Simulation summary

- ZnMg3Cu4Pd (Fmm2): PET-MAD-S 1.6 (machine-learned potential) lowest optical phonon at the zone centre (negative if imaginary) 90.42 cm⁻¹
- CuAuPt4Co2 (P4mm): PET-OMat-S (machine-learned potential) shear modulus (Hill average) 63.89 GPa, Young's modulus (Hill average) 171.9 GPa, elastic constant C11 324.6 GPa, elastic constant C12 100.7 GPa, elastic constant C13 146.8 GPa, elastic constant C33 232.4 GPa
- Sn5C3Si2 (Imm2): DFT-PBEsol density of states within about 0.2 eV of the Fermi level 0.293 states/eV per atom
- ordered FeCu2Se0.5S1.5 (Cm): DFT-PBEsol calculated band gap 0.00 eV
- Sb7O5F11 (C2): DFT-r2SCAN (remark: doubtful: it includes the strain energy of another functional's geometry) energy of formation -2.13 eV per atom
- β-Be3N2, biaxially strained by +3% in the (0001) plane: DFT-HSE06 mean electron mass 0.34 electron masses
- SnInPd4Mn2 (R-3m), spin-paired calculation: DFT (LDA) density of states within about 0.4 eV of the Fermi level 1.841 states/eV per atom
- PtTeSe (P-3m1): rev-vdW-DF2 density of states within about 0.4 eV of the Fermi level 0.371 states/eV per atom
- GeC (P3m1), at 5 GPa: DFT-r2SCAN lattice constant a 3.201 Å, lattice constant c 13.11 Å, density 6.039 g/cm³, mean distance to the nearest neighbour 1.961 Å, shortest distance from Ge to its first shell of neighbours 1.961 Å, longest distance from Ge to its first shell of neighbours 1.971 Å
- SnGaMn (I4/mmm), FM: DFT-PBEsol volume 16.9 Å³ per atom
- C13H11Br2N2Sb (Cm): DFT-PBEsol (remark: doubtful: two programs disagree under PBEsol) volume 13.2 Å³ per atom [measured: volume = 12.23 Å³/atom (120 K, diffraction)]
- AuCu5Sn6 (P-3m1): DFT-PBEsol density of states within about 0.4 eV of the Fermi level 0.326 states/eV per atom
- HgAu4Hf (C2/m): HISS density of states within about 0.2 eV of the Fermi level 0.269 states/eV per atom
- ZrCu (Cm), -4.5% [001] uniaxial strain, lateral dimensions fixed: SevenNet-l3i5 (machine-learned potential) energy relative to the unstrained cell 16.75 meV/atom, uniaxial stress, positive in tension -7.166 GPa
- CsAs4N3O6 (P6/mmm): r²SCAN+D3(BJ) mean electron mass 0.43 electron masses
- YOI (R-3m), biaxially strained by +2.4% in the (0001) plane: DFT (LDA) hole mass (harmonic mean over directions) 0.811 m_e
- AgRu2Al3In (Amm2): DFT-r2SCAN lattice constant a 4.637 Å, lattice constant b 4.630 Å, lattice constant c 20.17 Å, density 7.759 g/cm³, mean distance to the nearest neighbour 2.625 Å, shortest distance from Ag to its first shell of neighbours 2.698 Å
- V3SbRh12 (Im-3m): optB86b-vdW density of states within about 0.4 eV of the Fermi level 0.798 states/eV per atom
- AlGaNSb (P3m1): DFT-r2SCAN volume 19.1 Å³ per atom
- C26H18Se2 (P-1): r²SCAN+rVV10 (remark: doubtful) mean electron mass 7.36 electron masses
- Fe4ReTi (F-43m), lattice parameters set to TiMnFe4 values: vdW-DF2 density of states within about 0.2 eV of the Fermi level 1.710 states/eV per atom, spin polarisation near the Fermi level 0.28 %, largest spin moment on one atom 1.502 μB
- AlIr3 (I4/mcm), biaxially strained by +2% in the (001) plane: SG4 calculated band gap 0.00 eV
- Ga3AlPAs3 (Pmm2): r²SCANh calculated smallest direct gap 2.012 eV
- Mo5W2Ta (P4_2/mmc): EAM (force field) bulk modulus 279 GPa
- Hf2Sn3Te10 (C2/m): HSE06+D3(BJ) calculated band gap 0.00 eV
- SnCa2Se4 (Cmmm): GW (G0W0@r²SCAN) onset of strong absorption (10 per μm) 3.003 eV, reflectance at 589 nm 19.83 %, refractive index at 589 nm 2.595, extinction coefficient at 589 nm 0.152, refractive index at 193 nm 2.612, extinction coefficient at 193 nm 1.927
- C16H8N2 (P-1): DFT (LDA) mean electron mass 2.27 electron masses
- ordered Mg0.25Hg0.75Se (Pc): ωB97X (remark: doubtful: it includes the strain energy of another functional's geometry) energy relative to the I-42m order 0.624 meV/atom
- NbYSr2O6 (P2_1/c), under 8 GPa pressure: DFT-PBEsol calculated band gap 3.47 eV [measured: NbYSr2O6 (P21/c) at ambient pressure: band gap = 3.9 eV (powder, diffuse reflectance)]
- Mn8CrW3 (P3m1): DFT-PBEsol energy of formation -0.10 eV per atom
- SnMgPb2S4 (R-3m): PET-OMAD-S (machine-learned potential) elastic constant C44 47.21 GPa, Poisson's ratio (Hill average) 0.276, longitudinal speed of sound in a polycrystal 4.033 km/s, transverse speed of sound in a polycrystal 2.244 km/s, elastic Debye temperature 261.4 K
- Ti3SrBa2O9 (Cm): DFT-PBEsol volume 12.4 Å³ per atom